- demicheleite-(Cl) (BiSCl) (Pnma): PBEsol+D3(BJ) calculated largest spacing between adjacent energy levels near the Fermi level 1.685 eV, calculated occupied-unoccupied gap 1.685 eV [experiment: band gap = 1.89 eV (SbSI type)]
- diamond cubic Si (Fd-3m), P substituting for Si, 1.85% P: MS2 calculated largest spacing between adjacent energy levels near the Fermi level 0.997 eV, calculated occupied-unoccupied gap 0.000 eV [experiment: undoped Si (diamond cubic, Fd-3m): band gap = 1.17 eV (0 K, photoluminescence)]
- GaAl2P2As (Imm2), neutral As_P center, 30-atom cell: GGA-PBE calculated largest spacing between adjacent energy levels near the Fermi level 1.435 eV, calculated occupied-unoccupied gap 1.435 eV
- Al2SeS (P-6m2), P_S center, 1 in 8: PBEsol+D3(BJ) calculated largest spacing between adjacent energy levels near the Fermi level 0.830 eV, calculated occupied-unoccupied gap 0.000 eV
- HfZr2TiO8 (I-4): GGA-PBE calculated largest spacing between adjacent energy levels near the Fermi level 3.383 eV, calculated occupied-unoccupied gap 3.383 eV
- NaS2 (I-42d): HSE06@PBE calculated largest spacing between adjacent energy levels near the Fermi level 3.031 eV, calculated occupied-unoccupied gap 3.031 eV
- zinc-blende CdS (F-43m): HSE06@PBE calculated largest spacing between adjacent energy levels near the Fermi level 2.044 eV, calculated occupied-unoccupied gap 2.044 eV [experiment: band gap = 2.42 eV (sphalerite, 298 K)]
- SiC (Cm), Ga_Si center (site 6 of 6), 1 in 12: HSE calculated largest spacing between adjacent energy levels near the Fermi level 1.031 eV, calculated occupied-unoccupied gap 0.000 eV [experiment: undoped SiC (α (wurtzite), P63mc): band gap = 3.3 eV (indirect)]
- In5Al2P7 (R3m), neutral O interstitial, 42-atom cell: GGA-PBEsol calculated largest spacing between adjacent energy levels near the Fermi level 1.070 eV, calculated occupied-unoccupied gap 1.070 eV
- cubic SrTiO3: PBEsol+U calculated largest spacing between adjacent energy levels near the Fermi level 2.171 eV, calculated occupied-unoccupied gap 2.171 eV [experiment: band gap = 3.1 eV (cubic perovskite)]
- Al7P2As5 (R3m), Sn_Al center (site 7 of 7), 1 in 28: GGA-PBE (remark: doubtful: the k-mesh, or the interpolation on it, may be too coarse) calculated largest spacing between adjacent energy levels near the Fermi level 1.006 eV
- rutile GeO2 (P4_2/mnm), neutral O_i center, 48-atom cell: PBE+D3(BJ) calculated largest spacing between adjacent energy levels near the Fermi level 1.742 eV, calculated occupied-unoccupied gap 1.742 eV [experiment: undoped GeO2 (rutile, P42/mnm): band gap = 4.68 eV (10 K, optical absorption)]
- CdZn3S4 (P-43m): GGA-PBE calculated largest spacing between adjacent energy levels near the Fermi level 1.679 eV, calculated occupied-unoccupied gap 1.679 eV [experiment: Cd0.25Zn0.75S (alloy, P63mc): band gap = 3.2 eV (film, optical absorption)]
- WSeTe (P6_3mc), As_Te center, 1 in 8: DFT-LDA calculated largest spacing between adjacent energy levels near the Fermi level 0.532 eV, calculated occupied-unoccupied gap 0.000 eV
- willemite-II Si3N4 (I-43d), Sb_Si center, 8.33% Sb: GGA-PBE (remark: doubtful: the moment doesn't fit the electron count, so bands are partly filled on this k-mesh) calculated largest spacing between adjacent energy levels near the Fermi level 1.482 eV, calculated occupied-unoccupied gap 0.000 eV [experiment: undoped Si3N4 (amorphous): band gap = 5.0 eV (stoichiometric)]
- Al3GaO6 (Cm): GGA-PBE calculated largest spacing between adjacent energy levels near the Fermi level 3.689 eV, calculated occupied-unoccupied gap 3.689 eV [experiment: Al3GaO6 (alloy, R-3c): band gap = 7.88 eV (film, XPS energy-loss onset)]